Relaxed structures from a DFT study of interstitial Ar in CdSe (P63mc)

They can include metastable forms and reference structures, such as a clean host or a free molecule. Learned potentials proposed many of the starting structures, and made any amorphous part.

A periodic cell (ArCd24Se24), relaxed in r2SCAN+rVV10 with forces of up to 0.12 eV/Å left:
49
Lattice="8.6326 0 -7.0431 -4.3163 7.476 -7.0431 4.3163 7.476 7.0431" pbc="T T T"
Ar 4.315 7.486 -9.379
Se 4.317 4.841 -7.902
Se 2.027 8.794 -7.91
Se 6.605 8.803 -7.89
Cd 2.164 6.238 -7.092
Cd 6.469 6.236 -7.093
Cd 4.308 9.962 -7.092
Cd 6.461 13.657 -7.052
Cd 8.597 2.521 -7.05
Cd -2.118 6.24 -7.043
Se 4.216 2.523 -4.44
Se 8.639 2.497 -4.427
Se -2.142 6.234 -4.419
Se 2.156 6.246 -4.448
Se 6.476 6.214 -4.449
Se 8.672 9.858 -4.43
Se 0.088 10.047 -4.434
Se 4.339 9.97 -4.449
Se 6.477 13.69 -4.43
Cd 6.344 1.32 -3.601
Cd 0.007 4.99 -3.568
Cd 4.309 5.013 -3.568
Cd 8.639 4.979 -3.572
Cd 2.2 8.725 -3.565
Cd 6.464 8.696 -3.571
Cd -2.007 8.805 -3.567
Cd 8.649 12.299 -3.579
Cd 4.324 12.461 -3.568
Se 2.105 1.248 -0.885
Se -0.002 4.993 -0.925
Se 4.286 5.012 -0.928
Se 8.623 4.975 -0.929
Se 2.205 8.724 -0.925
Se 6.45 8.675 -0.931
Se 10.803 8.676 -0.882
Se 0.034 12.495 -0.884
Se 4.326 12.459 -0.924
Cd 4.213 2.549 -0.021
Cd 2.138 6.246 -0.032
Cd 6.462 6.197 -0.036
Cd 8.612 9.849 -0.03
Cd 0.114 10.02 -0.017
Cd 4.34 9.977 -0.035
Se 2.17 6.221 2.612
Se 6.489 6.241 2.606
Se 4.318 9.973 2.609
Cd 4.339 5.04 3.527
Cd 2.214 8.689 3.531
Cd 6.436 8.707 3.529

A periodic cell (ArCd48Se48), relaxed in r2SCAN+rVV10:
97
Lattice="0 0 14.0861 12.9489 7.476 0 0 14.9521 0" pbc="T T T"
Cd 0.001 2.498 0.011
Cd 2.154 6.22 0.01
Cd 6.484 6.228 0.009
Cd 4.312 9.973 0.01
Cd 2.167 13.7 0.015
Cd 6.466 13.704 0.01
Cd 10.795 13.696 0.009
Cd 8.638 17.449 0.01
Cd 10.784 21.173 0.011
Se 0.004 2.493 2.643
Se 0.002 9.85 2.598
Se 8.534 10.022 2.596
Se 2.165 13.703 2.647
Se 4.417 17.498 2.599
Se 10.791 21.173 2.643
Se 2.164 6.206 2.652
Se 6.491 6.242 2.652
Se 4.297 9.97 2.653
Se 6.462 13.718 2.653
Se 10.787 13.683 2.652
Se 8.655 17.447 2.652
Cd 0 4.968 3.52
Cd 4.339 5.012 3.539
Cd 2.175 8.685 3.539
Cd 6.44 8.722 3.539
Cd 10.65 8.799 3.479
Cd 0.006 12.289 3.495
Cd 4.309 12.462 3.522
Cd 8.614 12.486 3.539
Cd 6.513 16.198 3.539
Cd 10.777 16.162 3.539
Cd 2.307 16.279 3.501
Cd 8.644 19.939 3.521
Ar -0.001 -0.001 4.74
Se 2.3 1.329 6.232
Se 4.352 5.01 6.177
Se 8.644 4.989 6.167
Se 2.163 8.673 6.177
Se 6.43 8.738 6.177
Se 10.642 8.803 6.219
Se 12.947 12.442 6.166
Se 4.302 12.466 6.168
Se 8.595 12.486 6.177
Se 6.516 16.214 6.177
Se 10.784 16.151 6.177
Se 12.947 19.767 6.228
Cd 10.807 6.241 7.028
Cd 12.941 9.943 7.029
Cd 2.138 13.715 7.03
Cd 4.428 2.555 7.119
Cd 2.163 6.187 7.054
Cd 6.504 6.254 7.054
Cd 0 9.837 7.117
Cd 4.277 9.98 7.054
Cd 8.52 10.03 7.116
Cd 6.443 13.73 7.055
Cd 10.783 13.665 7.053
Cd 8.669 17.456 7.054
Se 2.159 6.214 9.695
Se 6.485 6.236 9.694
Se 0 9.943 9.748
Se 4.303 9.972 9.695
Se 8.612 9.977 9.746
Se 12.947 9.955 9.68
Se 2.149 13.71 9.681
Se 6.463 13.712 9.695
Se 10.789 13.691 9.694
Se 8.645 17.447 9.694
Se 4.337 17.454 9.749
Se 10.8 21.186 9.679
Cd 2.158 1.245 10.565
Cd -0.001 4.967 10.562
Cd 4.328 5.002 10.581
Cd 2.168 8.7 10.58
Cd 6.451 8.721 10.579
Cd 10.789 8.72 10.566
Cd 0 12.458 10.566
Cd 4.303 12.466 10.564
Cd 8.62 12.477 10.579
Cd 6.497 16.197 10.582
Cd 10.78 16.176 10.58
Cd 8.646 19.942 10.561
Se 0 4.983 13.204
Se 4.321 4.997 13.221
Se 2.17 8.708 13.22
Se 6.458 8.715 13.219
Se 10.797 8.716 13.213
Se 0.002 12.464 13.213
Se 4.318 12.457 13.206
Se 8.629 12.473 13.219
Se 2.153 16.192 13.212
Se 6.49 16.191 13.221
Se 10.78 16.185 13.22
Se 8.631 19.932 13.203
Cd 0.001 9.961 14.036
Cd 8.628 9.968 14.034
Cd 4.321 17.444 14.037

A periodic cell (ArCd24Se24), relaxed in HSE06:
49
Lattice="8.6326 0 -7.0431 -4.3163 7.476 -7.0431 4.3163 7.476 7.0431" pbc="T T T"
Ar 4.315 7.486 -9.379
Se 4.317 4.841 -7.902
Se 2.027 8.794 -7.91
Se 6.605 8.803 -7.89
Cd 2.164 6.238 -7.092
Cd 6.469 6.236 -7.093
Cd 4.308 9.962 -7.092
Cd 6.461 13.657 -7.052
Cd 8.597 2.521 -7.05
Cd -2.118 6.24 -7.043
Se 4.216 2.523 -4.44
Se 8.639 2.497 -4.427
Se -2.142 6.234 -4.419
Se 2.156 6.246 -4.448
Se 6.476 6.214 -4.449
Se 8.672 9.858 -4.43
Se 0.088 10.047 -4.434
Se 4.339 9.97 -4.449
Se 6.477 13.69 -4.43
Cd 6.344 1.32 -3.601
Cd 0.007 4.99 -3.568
Cd 4.309 5.013 -3.568
Cd 8.639 4.979 -3.572
Cd 2.2 8.725 -3.565
Cd 6.464 8.696 -3.571
Cd -2.007 8.805 -3.567
Cd 8.649 12.299 -3.579
Cd 4.324 12.461 -3.568
Se 2.105 1.248 -0.885
Se -0.002 4.993 -0.925
Se 4.286 5.012 -0.928
Se 8.623 4.975 -0.929
Se 2.205 8.724 -0.925
Se 6.45 8.675 -0.931
Se 10.803 8.676 -0.882
Se 0.034 12.495 -0.884
Se 4.326 12.459 -0.924
Cd 4.213 2.549 -0.021
Cd 2.138 6.246 -0.032
Cd 6.462 6.197 -0.036
Cd 8.612 9.849 -0.03
Cd 0.114 10.02 -0.017
Cd 4.34 9.977 -0.035
Se 2.17 6.221 2.612
Se 6.489 6.241 2.606
Se 4.318 9.973 2.609
Cd 4.339 5.04 3.527
Cd 2.214 8.689 3.531
Cd 6.436 8.707 3.529

A periodic cell (ArCd24Se24), relaxed in DD-RSH-CAM:
49
Lattice="8.6326 0 -7.0431 -4.3163 7.476 -7.0431 4.3163 7.476 7.0431" pbc="T T T"
Ar 4.315 7.486 -9.379
Se 4.317 4.841 -7.902
Se 2.027 8.794 -7.91
Se 6.605 8.803 -7.89
Cd 2.164 6.238 -7.092
Cd 6.469 6.236 -7.093
Cd 4.308 9.962 -7.092
Cd 6.461 13.657 -7.052
Cd 8.597 2.521 -7.05
Cd -2.118 6.24 -7.043
Se 4.216 2.523 -4.44
Se 8.639 2.497 -4.427
Se -2.142 6.234 -4.419
Se 2.156 6.246 -4.448
Se 6.476 6.214 -4.449
Se 8.672 9.858 -4.43
Se 0.088 10.047 -4.434
Se 4.339 9.97 -4.449
Se 6.477 13.69 -4.43
Cd 6.344 1.32 -3.601
Cd 0.007 4.99 -3.568
Cd 4.309 5.013 -3.568
Cd 8.639 4.979 -3.572
Cd 2.2 8.725 -3.565
Cd 6.464 8.696 -3.571
Cd -2.007 8.805 -3.567
Cd 8.649 12.299 -3.579
Cd 4.324 12.461 -3.568
Se 2.105 1.248 -0.885
Se -0.002 4.993 -0.925
Se 4.286 5.012 -0.928
Se 8.623 4.975 -0.929
Se 2.205 8.724 -0.925
Se 6.45 8.675 -0.931
Se 10.803 8.676 -0.882
Se 0.034 12.495 -0.884
Se 4.326 12.459 -0.924
Cd 4.213 2.549 -0.021
Cd 2.138 6.246 -0.032
Cd 6.462 6.197 -0.036
Cd 8.612 9.849 -0.03
Cd 0.114 10.02 -0.017
Cd 4.34 9.977 -0.035
Se 2.17 6.221 2.612
Se 6.489 6.241 2.606
Se 4.318 9.973 2.609
Cd 4.339 5.04 3.527
Cd 2.214 8.689 3.531
Cd 6.436 8.707 3.529
